Simulation summary

trigonal Co<sub>2</sub>In<sub>3</sub> in P-3m1, No. 164
functional: LDA
average volume per atom: 16.7 Å^3/atom

monoclinic BiLu<sub>2</sub>O<sub>8</sub>Ta in C2, No. 5
functional: r2SCAN
average volume per atom: 12.3 Å^3/atom

hexagonal Al<sub>2</sub>PdPtZr<sub>2</sub> in P-6m2, No. 187
functional: PBEsol
average volume per atom: 16.8 Å^3/atom

rhombohedral AgF<sub>6</sub>Na in R-3, No. 148, uniaxial [1-100] strain of -1%
functional: GW (G0W0 from HSE06)
calculated minimum direct band gap: 6.061 eV

tetragonal CoGe<sub>4</sub>Ir<sub>3</sub>La<sub>4</sub> in I-42m, No. 121
functional: PBEsol
B<sub>0</sub>: 75 GPa

orthorhombic AlAu<sub>4</sub>Ca<sub>2</sub>GaMg<sub>2</sub> in C222, No. 21
functional: r2SCAN+D3(BJ)
E<sub>form</sub>: -0.65 eV/atom

orthorhombic BaS<sub>3</sub> in Aea2, No. 41
functional: PBEsol
average volume per atom: 27.1 Å^3/atom
measured: BaS3 (P21212): volume = 24.16 Å³/atom (diffraction)

ilmenite-type NiO<sub>3</sub>Ti, uniaxial [0001] strain of -0.5%
functional: PBEsol
remark: not the ground state; without LO-TO splitting
maximum zone-center phonon frequency (no LO-TO splitting): 659 cm^-1
measured: unstrained NiO3Ti (R-3): highest zone-centre phonon = 705 cm⁻¹ (powder, Raman spectroscopy)